Calculated properties

Calculations on ordered Mo<sub>0.5</sub>W<sub>0.5</sub>O<sub>3</sub> (space group P4/mmm) (+1.5% equibiaxial strain in (001)) with DFT-PBEsol (remark: without LO-TO splitting) yield a highest optical phonon frequency at Γ of 918 cm^-1.
Calculations on LiAuAgAl (space group F-43m) with PET-OMat-S (machine-learned potential) (remark: without LO-TO splitting) yield a highest optical phonon frequency at Γ of 344 cm^-1.
With DFT-PBEsol, we obtain for CdO (space group F-43m) (remark: without LO-TO splitting) a highest optical phonon frequency at Γ of 336 cm^-1. Experimentally, CdO (rocksalt, Fm-3m) has a highest zone-centre phonon of 262 cm⁻¹ (infrared measurements).
With SevenNet-0 (machine-learned potential), we obtain for YAuTi<sub>2</sub>O<sub>6</sub> (space group Pmn2<sub>1</sub>) (remark: without LO-TO splitting) a highest optical phonon frequency at Γ of 659 cm^-1.
Calculations on WC-type MoN (space group P-6m2) (uniaxial strain ∥ [1-100]: -2%) with DFT-r2SCAN (remark: without LO-TO splitting) yield a highest optical phonon frequency at Γ of 508 cm^-1.
With DFT-PBEsol, we obtain for SiCO<sub>4</sub> (space group P2) (under biaxial strain of +4.5% in the (001) plane, other dimensions fixed) (remark: without LO-TO splitting) a highest optical phonon frequency at Γ of 1217 cm^-1.
Calculations on Fe3PtPd (space group P4mm) with MACE-MPA-0 (machine-learned potential) (remark: without LO-TO splitting) yield a highest optical phonon frequency at Γ of 234 cm^-1.
With SevenNet-0 (machine-learned potential), we obtain for Ga-I (under biaxial strain of -3.6% in the (001) plane, other dimensions fixed) (remark: doubtful: it relaxed to a cell whose proportions differ from the given one's by over 8%; without LO-TO splitting) a highest optical phonon frequency at Γ of 207 cm^-1. Measurements on unstrained Ga (Cmce) find a highest zone-centre phonon of 246 cm⁻¹ (Raman scattering).
With PET-MAD-S 1.6 (machine-learned potential), we obtain for CsGeFI<sub>2</sub> (space group Pm) (remark: without LO-TO splitting) a highest optical phonon frequency at Γ of 539 cm^-1.
Calculations on Pb<sub>3</sub>GaPO<sub>7</sub> (space group P6<sub>3</sub>mc) with MACE-MPA-0 (machine-learned potential) (remark: without LO-TO splitting) yield a highest optical phonon frequency at Γ of 1023 cm^-1.
Calculations on ordered Ge<sub>0.25</sub>Si<sub>0.75</sub> (space group R3m) with GFN1-xTB (tight binding) (remark: without LO-TO splitting) yield a highest optical phonon frequency at Γ of 443 cm^-1. In experiments on Ge0.25Si0.75 (diamond-type random alloy, Fd-3m), the highest zone-centre phonon is 502 cm⁻¹ (film, 300 K, Raman scattering).
With SevenNet-0 (machine-learned potential), we obtain for ZnIn<sub>4</sub>GeN<sub>6</sub> (space group Cm) (remark: without LO-TO splitting) a highest optical phonon frequency at Γ of 603 cm^-1.
With rSCAN, we obtain for zincblende GaN (space group F-43m) (remark: doubtful; without LO-TO splitting) a highest optical phonon frequency at Γ of 591 cm^-1. In the lab, it shows a highest zone-centre phonon of 552 cm⁻¹.
Calculations on fluorite-type NiSi<sub>2</sub> with optB88-vdW (remark: without LO-TO splitting) yield a highest optical phonon frequency at Γ of 303 cm^-1.
Calculations on Ga3PAs2 (space group Cm) with GFN1-xTB (tight binding) (remark: without LO-TO splitting) yield a highest optical phonon frequency at Γ of 313 cm^-1.
Calculations on KNbO3 (space group P4mm) (-0.8% biaxial strain in the (001) plane) with DFT-PBE (remark: without LO-TO splitting) yield a highest optical phonon frequency at Γ of 675 cm^-1. When unstrained KNbO3 (orthorhombic perovskite, Amm2) is measured, the highest zone-centre phonon is 600 cm⁻¹ (ceramic, 300 K, Raman).
Calculations on BAs (space group P6<sub>3</sub>/mmc) (uniaxial strain ∥ [11-20]: +1.5%) with vdW-DF (remark: without LO-TO splitting) yield a highest optical phonon frequency at Γ of 768 cm^-1. In the lab, unstrained BAs (zinc blende, F-43m) shows a highest zone-centre phonon of 698 cm⁻¹ (single crystal, 294 K, Raman spectroscopy).
Calculations on zinc-blende CdTe (space group F-43m) with DFT-PBE (remark: without LO-TO splitting) yield a highest optical phonon frequency at Γ of 131 cm^-1. Measurements on it find a highest zone-centre phonon of 141 cm⁻¹ (Raman scattering).
Calculations on WC-type NbN (space group P-6m2) with MACE-MPA-0 (machine-learned potential) (remark: without LO-TO splitting) yield a highest optical phonon frequency at Γ of 547 cm^-1.
Calculations on Ni<sub>4</sub>SiTi<sub>3</sub> (space group Pm) with PET-OMat-S (machine-learned potential) (remark: without LO-TO splitting) yield a highest optical phonon frequency at Γ of 379 cm^-1.
With PBE+D3(BJ), we obtain for TiS<sub>2</sub> (space group P-3m1) ([1-100] axis strained by +2.4%, remaining dimensions unchanged) (remark: without LO-TO splitting) a highest optical phonon frequency at Γ of 369 cm^-1.
Calculations on ordered Zr<sub>0.5</sub>Ti<sub>0.5</sub>N (space group P-6m2) (-1.5% equibiaxial strain in (0001)) with DFT-PBEsol (remark: without LO-TO splitting) yield a highest optical phonon frequency at Γ of 685 cm^-1.
Calculations on Cs2CdSe2O6 (space group R-3m) with DFT (LDA) (remark: without LO-TO splitting) yield a highest optical phonon frequency at Γ of 794 cm^-1.
With optB88-vdW, we obtain for trigonal Se (-1.2% equibiaxial strain in (0001)) (remark: without LO-TO splitting) a highest optical phonon frequency at Γ of 196 cm^-1. In the lab, unstrained Se (trigonal, P3121) shows a highest zone-centre phonon of 237 cm⁻¹ (A1 Raman).